DFT results

Within GGA-PBEsol, MgGeP2 [I-42d] (at 1.5 GPa) (remark: without LO-TO splitting) is found to have a highest phonon wavenumber at q = 0 (without LO–TO splitting) of 392 1/cm. RbI [P63/mmc, No. 194] was studied in GGA-PBEsol (remark: without LO-TO splitting), where its highest phonon wavenumber at q = 0 (without LO–TO splitting) equals 91 1/cm. As measured, RbI (Fm-3m) has a highest zone-centre phonon of 76 cm⁻¹ (film, far-infrared transmission). Within GGA-PBEsol, NbBiPb2O6 [P4/mmm, No. 123] (remark: without LO-TO splitting) is found to have a highest phonon wavenumber at q = 0 (without LO–TO splitting) of 709 1/cm. Pb2GeSn [Pmm2, No. 25] (under an applied pressure of 1.5 GPa) was studied in r²SCAN (remark: without LO-TO splitting), where its highest phonon wavenumber at q = 0 (without LO–TO splitting) equals 203 1/cm. Ir7Zn [Fm-3m] was studied in PET-MAD-S 1.6 (machine-learned potential) (remark: without LO-TO splitting), where its highest phonon wavenumber at q = 0 (without LO–TO splitting) equals 214 1/cm. Within GGA-PBEsol, ZrSi2 [Cmcm] (-2% biaxial strain in the (001) plane) (remark: without LO-TO splitting) is found to have a highest phonon wavenumber at q = 0 (without LO–TO splitting) of 449 1/cm. Within SOGGA, Ca2Sb2O7 [C2/m, No. 12] (remark: without LO-TO splitting) is found to have a highest phonon wavenumber at q = 0 (without LO–TO splitting) of 840 1/cm. Within optB88-vdW, Sr2SI2 [P-3m1] (remark: without LO-TO splitting) is found to have a highest phonon wavenumber at q = 0 (without LO–TO splitting) of 225 1/cm. Mo2GeSi3 [Amm2, No. 38] was studied in GGA-PBEsol (remark: without LO-TO splitting), where its highest phonon wavenumber at q = 0 (without LO–TO splitting) equals 409 1/cm. Within PET-OMat-S (machine-learned potential), HfZnN2 [I41/amd, No. 141] (remark: without LO-TO splitting) is found to have a highest phonon wavenumber at q = 0 (without LO–TO splitting) of 563 1/cm. Zn4S2SeTe [Cm, No. 8] (fixed Sn4S2SeTe cell) was studied in r²SCAN (remark: without LO-TO splitting), where its highest phonon wavenumber at q = 0 (without LO–TO splitting) equals 338 1/cm. beta-HgI2 (under an applied pressure of 0.5 GPa) was studied in HSE06+D3 (remark: without LO-TO splitting), where its highest phonon wavenumber at q = 0 (without LO–TO splitting) equals 205 1/cm. As measured, HgI2 (red, P42/nmc) at ambient pressure has a highest zone-centre phonon of 144 cm⁻¹ (single crystal, B1g mode; some weaker modes not observed, Raman). CrP [Cmcm, No. 63] was studied in r²SCAN (remark: without LO-TO splitting), where its highest phonon wavenumber at q = 0 (without LO–TO splitting) equals 512 1/cm. CsCl3 [R-3m] was studied in MACE-MPA-0+D3(BJ) (machine-learned potential) (remark: without LO-TO splitting), where its highest phonon wavenumber at q = 0 (without LO–TO splitting) equals 265 1/cm. Mg3Mn3Se4Te2 [P3m1] (+1% biaxial strain in the (0001) plane) was studied in GGA-PBEsol (remark: not the ground state; without LO-TO splitting), where its highest phonon wavenumber at q = 0 (without LO–TO splitting) equals 286 1/cm. HgF2 [Fm-3m] was studied in LDA (remark: without LO-TO splitting), where its highest phonon wavenumber at q = 0 (without LO–TO splitting) equals 252 1/cm. Within PET-OMat-S (machine-learned potential), MoAlB4 [Immm] (remark: without LO-TO splitting) is found to have a highest phonon wavenumber at q = 0 (without LO–TO splitting) of 997 1/cm. Within HSE, Co4Fe3Ge [P4/mmm, No. 123] (under an applied pressure of 4 GPa) (remark: without LO-TO splitting) is found to have a highest phonon wavenumber at q = 0 (without LO–TO splitting) of 308 1/cm. BaAu2Ga2 [I4/mmm] was studied in HSE12 (remark: without LO-TO splitting), where its highest phonon wavenumber at q = 0 (without LO–TO splitting) equals 163 1/cm. SnIn2Br2I2 [C2/m, No. 12] was studied in r²SCAN (remark: without LO-TO splitting), where its highest phonon wavenumber at q = 0 (without LO–TO splitting) equals 115 1/cm. Sn2GeSi [P-4m2, No. 115] was studied in GFN1-xTB (tight binding) (remark: without LO-TO splitting), where its highest phonon wavenumber at q = 0 (without LO–TO splitting) equals 340 1/cm. Within r²SCAN, IrMo2Si3 [P4/mmm, No. 123] (ε_biax = +3% in the (110) plane, all other strains zero) (remark: without LO-TO splitting) is found to have a highest phonon wavenumber at q = 0 (without LO–TO splitting) of 328 1/cm. NaBaNb2O6 [P4/mmm] was studied in GGA-PBEsol (remark: without LO-TO splitting), where its highest phonon wavenumber at q = 0 (without LO–TO splitting) equals 744 1/cm. Mo5Hf [P4/mmm, No. 123] was studied in PET-OMat-S (machine-learned potential) (remark: without LO-TO splitting), where its highest phonon wavenumber at q = 0 (without LO–TO splitting) equals 255 1/cm. Within HSEsol, ZrLiSe2 [P-3m1, No. 164] (+0.75% [0001] uniaxial strain) (remark: without LO-TO splitting) is found to have a highest phonon wavenumber at q = 0 (without LO–TO splitting) of 330 1/cm. Within r²SCAN, Ba2LuAsO6 [Fm-3m] (remark: without LO-TO splitting) is found to have a highest phonon wavenumber at q = 0 (without LO–TO splitting) of 733 1/cm. Within SevenNet-l3i5 (machine-learned potential), Ca3GeO5 [P-43m, No. 215] (remark: without LO-TO splitting) is found to have a highest phonon wavenumber at q = 0 (without LO–TO splitting) of 734 1/cm. YGaK2O4 [P2/m, No. 10] (fixed K2GaInO4 cell) was studied in r²SCAN (remark: without LO-TO splitting), where its highest phonon wavenumber at q = 0 (without LO–TO splitting) equals 588 1/cm. Rh4As4Se3S [Cm] was studied in MACE-MPA-0 (machine-learned potential) (remark: without LO-TO splitting), where its highest phonon wavenumber at q = 0 (without LO–TO splitting) equals 290 1/cm. Within GGA-PBEsol, CdBa2O3 [Immm, No. 71] (remark: without LO-TO splitting) is found to have a highest phonon wavenumber at q = 0 (without LO–TO splitting) of 371 1/cm. Cd2GeSe4 [I-42m, No. 121] (ε_biax = +2.4% in the (001) plane, all other strains zero) was studied in GGA-PBEsol (remark: without LO-TO splitting), where its highest phonon wavenumber at q = 0 (without LO–TO splitting) equals 272 1/cm. chalcopyrite AgAlSe2 [I-42d] was studied in GGA-PBEsol (remark: without LO-TO splitting), where its highest phonon wavenumber at q = 0 (without LO–TO splitting) equals 352 1/cm.